Simulation summary

Calculations on HfVN2 [R3m, no. 160] with DFT (PBEsol) yield a ρ_calc of 8.543 g/cm³, a mean nearest-neighbour distance of 1.981 Å, a unit cell dimension a of 3.304 Å, a lattice parameter c of 15.88 Å and an average distance from the V site to its 4 nearest neighbors of 1.951 Å.
With DFT (r2SCAN), we obtain for Li2ICl [P4/mmm] a ρ_calc of 3.288 g/cm³, an average distance from Cl to its 6 nearest neighbors of 2.813 Å and an average distance from I to its 6 nearest neighbors of 2.813 Å.
With DFT (PBEsol), we obtain for half-Heusler LiInGe [F-43m, no. 216] a ρ_calc of 5.190 g/cm³, a mean nearest-neighbour distance of 2.723 Å, a unit cell dimension a of 6.289 Å and an average distance from the In site to its 4 nearest neighbors of 2.723 Å. Experimentally, it has a = 6.304 Å (MgAgAs type).
With DFT (PBEsol), we obtain for NaInSe2 [I4/mcm, no. 140] a ρ_calc of 4.980 g/cm³, a mean nearest-neighbour distance of 2.778 Å, a unit cell dimension a of 7.637 Å, a lattice parameter c of 6.764 Å and an average distance from the Na site to its 10 nearest neighbors of 3.286 Å.
Calculations on Li2RhAl [F-43m, no. 216] with DFT (PBEsol) yield a ρ_calc of 4.568 g/cm³, a mean nearest-neighbour distance of 2.570 Å, a unit cell dimension a of 5.935 Å and an average distance from the Al site to its 8 nearest neighbors of 2.570 Å. In experiments on Li2RhAl (F-43m), a = 6.011 Å (diffraction).
With DFT (PBEsol), we obtain for MoNb2N3 [P-6m2] a ρ_calc of 8.615 g/cm³, a mean nearest-neighbour distance of 2.192 Å, a unit cell dimension a of 2.912 Å, a lattice parameter c of 8.500 Å and an average distance from the Mo site to its 6 nearest neighbors of 2.175 Å.
Calculations on ScAl2N3 [P3m1, no. 156] with DFT (PBEsol) yield a ρ_calc of 3.333 g/cm³, a mean nearest-neighbour distance of 1.925 Å, a unit cell dimension a of 3.193 Å, a lattice parameter c of 7.953 Å and an average distance from the Sc site to its 4 nearest neighbors of 2.047 Å.
With DFT (PBEsol), we obtain for TiAlN2 [P4/mmm] a ρ_calc of 4.784 g/cm³, a mean nearest-neighbour distance of 2.062 Å, a unit cell dimension a of 2.916 Å, a lattice parameter c of 4.197 Å and an average distance from the Ti site to its 6 nearest neighbors of 2.074 Å.
With DFT (PBEsol), we obtain for Nb2InC MAX phase a ρ_calc of 8.381 g/cm³, a mean nearest-neighbour distance of 2.384 Å, a unit cell dimension a of 3.158 Å, a lattice parameter c of 14.34 Å and an average distance from the In site to its 12 nearest neighbors of 3.087 Å. In the lab, it shows a density of 8.3 g/cm³ and a = 3.17, c = 14.37 Å.
Calculations on LaZn [Pm-3m, no. 221] ((110) biaxial strain, ε = -1.5%) with DFT (PBEsol) yield a ρ_calc of 6.895 g/cm³, a mean nearest-neighbour distance of 3.147 Å, a distance from zinc to the closest atom in its first coordination shell of 3.147 Å, a longest Zn bond length in the first coordination shell of 3.200 Å and a relative change in the (110) interplanar spacing of 0.970 %.
Calculations on fcc Ag with DFT (PBEsol) yield a ρ_calc of 10.76 g/cm³, a mean nearest-neighbour distance of 2.866 Å, a unit cell dimension a of 4.053 Å and an average distance from the Ag site to its 12 nearest neighbors of 2.866 Å. Experiment gives Ag (Fm-3m) a density of 10.5 g/cm³ (bulk) and a = 4.09 Å (fcc, 300 K, derived from recommended density).
With DFT (PBEsol), we obtain for InBSb2 [P-4m2, no. 115] a ρ_calc of 6.032 g/cm³, a mean nearest-neighbour distance of 2.465 Å, a unit cell dimension a of 4.057 Å, a lattice parameter c of 6.173 Å and an average distance from the B site to its 4 nearest neighbors of 2.368 Å.
With DFT (PBEsol), we obtain for NaScSe2 [R-3m, no. 166] a ρ_calc of 4.173 g/cm³, a mean nearest-neighbour distance of 2.766 Å, a unit cell dimension a of 3.886 Å, a lattice parameter c of 20.62 Å and an average distance from the Sc site to its 6 nearest neighbors of 2.702 Å. In the lab, NaScSe2 (R-3m) shows a = 3.919 Å (single crystal, single-crystal XRD).
Calculations on B1 SiC with DFT (r2SCAN) yield a ρ_calc of 4.069 g/cm³, a mean nearest-neighbour distance of 2.015 Å, a unit cell dimension a of 4.030 Å and a minimum distance from Si to any other atom of 2.015 Å. In the lab, SiC (6H, P63mc) shows a density of 3.24 g/cm³ (300 K, from lattice parameters).
Calculations on Hf2RuC [P6_3/mmc, no. 194] with DFT (PBEsol) yield a ρ_calc of 13.21 g/cm³, a mean nearest-neighbour distance of 2.388 Å, a unit cell dimension a of 3.174 Å, a lattice parameter c of 13.55 Å and an average distance from the Hf site to its 3 nearest neighbors of 2.266 Å.
With DFT (PBEsol), we obtain for rock-salt BaS [Fm-3m, no. 225] ((110) biaxial strain, ε = -2.4%) a ρ_calc of 4.547 g/cm³, a mean nearest-neighbour distance of 3.094 Å, a distance from sulfur to the closest atom in its first coordination shell of 3.094 Å, a longest S bond length in the first coordination shell of 3.163 Å and a relative change in the (110) interplanar spacing of 1.873 %. Experiment gives unstrained BaS (Fm-3m) a density of 4.25 g/cm³ (given as specific gravity).